With PBE0@PBE, we obtain for the (110) face of zincblende ZnS in #216 (9.5 Å film) an ionization energy of 7.2 eV. In the lab, it shows an ionisation energy of 7.5 eV ((110) face, photoemission). Calculations on As substituting for Ge (As$_{\mathrm{Ge}}$) in GeSi$_{4}$C in #156 (1 in 4) with DFT-LDA yield a density of states within about 0.4 eV of the Fermi level of 0.156 states/eV per atom. Calculations on a thin (001)-oriented layer of Nb (about 10 Å thick, with Ti for the outermost Nb) with PW91 yield a work function of 2.7 eV. With DFT (PBEsol), we obtain for NaAg$_{2}$BiTe$_{4}$ in #42 a lattice constant a of 9.676 Å, a lattice constant b of 9.671 Å, a lattice constant c of 11.96 Å, a density of 5.684 g/cm³, a mean distance to the nearest neighbour of 2.789 Å and a mean distance from Bi to its 4 nearest neighbours of 2.883 Å. Calculations on the neutral S vacancy (Vac$_{\mathrm{S}}$) (next to 4 Sc and 1 V) in ScVSi$_{2}$S$_{2}$ in #99 (24-atom cell) with DFT (PBEsol) yield a density of states within about 0.4 eV of the Fermi level of 0.530 states/eV per atom, a spin polarisation near the Fermi level of 7.53 %, a net spin moment of the cell of 0.933 μB and a largest spin moment on one atom of 0.461 μB. Calculations on CuGaS2 in P4/mmm with DFT (PBE) yield a density of states within about 0.4 eV of the Fermi level of 0.365 states/eV per atom. With DFT-LDA, we obtain for Au substituting for Cd (Au$_{\mathrm{Cd}}$) in chalcopyrite CdGeP$_{2}$ in #122 (1 in 8) (remark: doubtful: it includes the strain energy of another functional's geometry) a substitution energy of 0.6 eV. With r2SCAN meta-GGA, we obtain for the (010) face of Ca$_{2}$PbO$_{4}$ in #55 (9.7 Å film) an electron affinity of 3.3 eV. Calculations on MoVS$_{4}$ in #187 with PBE+D3(BJ) yield a density of states within about 0.4 eV of the Fermi level of 0.284 states/eV per atom, a spin polarisation near the Fermi level of -20.36 % and a largest spin moment on one atom of 0.693 μB. Calculations on tetragonal NaNbO$_{3}$ in #127 with DFT (PBEsol) yield a lattice constant a of 5.477 Å, a lattice constant c of 3.953 Å, a density of 4.590 g/cm³, a mean distance to the nearest neighbour of 2.082 Å and a mean distance from Nb to its 6 nearest neighbours of 1.977 Å. In the lab, it shows a = 5.564, c = 3.943 Å (phase II, tetragonal, 873 K). In the lab, NaNbO3 (orthorhombic, Pbcm) shows a density of 4.55 g/cm³. With optB88-vdW, we obtain for GeSb$_{2}$S$_{2}$Te$_{2}$ in #160 (remark: without LO-TO splitting) a highest zone-center phonon frequency of 227 cm-1. With DFT-LDA, we obtain for the (110) surface of MgCd in Pmma (5.5 Å film) (remark: doubtful: it includes the strain energy of another functional's geometry) a surface energy of 0.6 J/m2.